Computed values

BiSbTe₅ (space group Cm, No. 8), -2% axial strain in the [010] direction / r²SCAN+D3(BJ) (remark: without LO-TO splitting) / highest phonon wavenumber at q = 0 (without LO–TO splitting) 181 cm-1
IrPt₃Rh₄ (space group R3̄m, No. 166), 1.5 GPa / HSE (remark: without LO-TO splitting) / highest phonon wavenumber at q = 0 (without LO–TO splitting) 242 cm-1
YCu₂Al₃ (space group P6/mmm, No. 191) / GGA-PBEsol (remark: without LO-TO splitting) / highest phonon wavenumber at q = 0 (without LO–TO splitting) 472 cm-1
Rb₂CdCl₂Br₂ (space group I4/mmm, No. 139) / r²SCAN+D3(BJ)-ATM (remark: without LO-TO splitting) / highest phonon wavenumber at q = 0 (without LO–TO splitting) 252 cm-1
BeMgGe2As4 (space group I-42m) / r²SCAN (remark: without LO-TO splitting) / highest phonon wavenumber at q = 0 (without LO–TO splitting) 506 cm-1
HfZr3Ag8 (space group Immm), on the lattice of HfZr3Pd8 / GGA-PBEsol (remark: without LO-TO splitting) / highest phonon wavenumber at q = 0 (without LO–TO splitting) 240 cm-1
AuAlS₂ (space group P3m1, No. 156) / GGA-PBEsol (remark: without LO-TO splitting) / highest phonon wavenumber at q = 0 (without LO–TO splitting) 455 cm-1
NbGa (space group Cmcm), -1% biaxial strain in the (010) plane / GGA-PBEsol (remark: without LO-TO splitting) / highest phonon wavenumber at q = 0 (without LO–TO splitting) 313 cm-1
CdSnZn2Te4 (space group I-4) / PET-OMat-S (machine-learned potential) (remark: without LO-TO splitting) / highest phonon wavenumber at q = 0 (without LO–TO splitting) 160 cm-1
PbBe₂ZnSe₄ (space group Pm, No. 6) / r²SCAN (remark: without LO-TO splitting) / highest phonon wavenumber at q = 0 (without LO–TO splitting) 479 cm-1
CdSiBi2 (space group I-42d) / PET-OMAD-S (machine-learned potential) (remark: without LO-TO splitting) / highest phonon wavenumber at q = 0 (without LO–TO splitting) 285 cm-1
HfRuCuSi₂ (space group I4̄m2, No. 119) / MACE-MPA-0 (machine-learned potential) (remark: without LO-TO splitting) / highest phonon wavenumber at q = 0 (without LO–TO splitting) 468 cm-1
Mg₂Cd₂Hg₂TeS₅ (space group C2, No. 5), ε = +3% along [010], all other strain components zero / MACE-MPA-0 (machine-learned potential) (remark: without LO-TO splitting) / highest phonon wavenumber at q = 0 (without LO–TO splitting) 298 cm-1
MgZn₃Se₂Te₂ (space group P3m1, No. 156) / r²SCAN (remark: without LO-TO splitting) / highest phonon wavenumber at q = 0 (without LO–TO splitting) 305 cm-1
TaMo₂W₃ (space group P4/mmm, No. 123) / GGA-PBEsol (remark: without LO-TO splitting) / highest phonon wavenumber at q = 0 (without LO–TO splitting) 268 cm-1
PbTe (space group P63/mmc), -1.6% uniaxial strain along [11-20] / GGA-PBEsol (remark: without LO-TO splitting) / highest phonon wavenumber at q = 0 (without LO–TO splitting) 108 cm-1 [measured: unstrained PbTe (rocksalt, Fm-3m): highest zone-centre phonon 31.46 cm⁻¹ (296 K, inelastic neutron scattering)]
CsCdP (space group P6₃/mmc, No. 194) / PET-OMat-S (machine-learned potential) (remark: without LO-TO splitting) / highest phonon wavenumber at q = 0 (without LO–TO splitting) 246 cm-1
Rb₂ThCl₄IBr (space group Cm, No. 8), using the Cs₂ThCl₄IBr cell parameters / GGA-PBEsol (remark: without LO-TO splitting) / highest phonon wavenumber at q = 0 (without LO–TO splitting) 283 cm-1
Sr₂Au₃Ge (space group R3̄m, No. 166) / r²SCAN (remark: without LO-TO splitting) / highest phonon wavenumber at q = 0 (without LO–TO splitting) 148 cm-1
SrGe2Br5Cl (space group Cm) / GGA-PBEsol (remark: without LO-TO splitting) / highest phonon wavenumber at q = 0 (without LO–TO splitting) 193 cm-1
HgPb₃S₃Se (space group R3m, No. 160) / LDA (remark: without LO-TO splitting) / highest phonon wavenumber at q = 0 (without LO–TO splitting) 228 cm-1
Ge₅S₄Se (space group R3̄m, No. 166) / r²SCAN (remark: without LO-TO splitting) / highest phonon wavenumber at q = 0 (without LO–TO splitting) 250 cm-1
Sc₂ZrGaO (space group P4/mmm, No. 123) / GGA-PBEsol (remark: without LO-TO splitting) / highest phonon wavenumber at q = 0 (without LO–TO splitting) 547 cm-1
Nb₂AgC (space group R3̄m, No. 166) / SevenNet-0 (machine-learned potential) (remark: without LO-TO splitting) / highest phonon wavenumber at q = 0 (without LO–TO splitting) 544 cm-1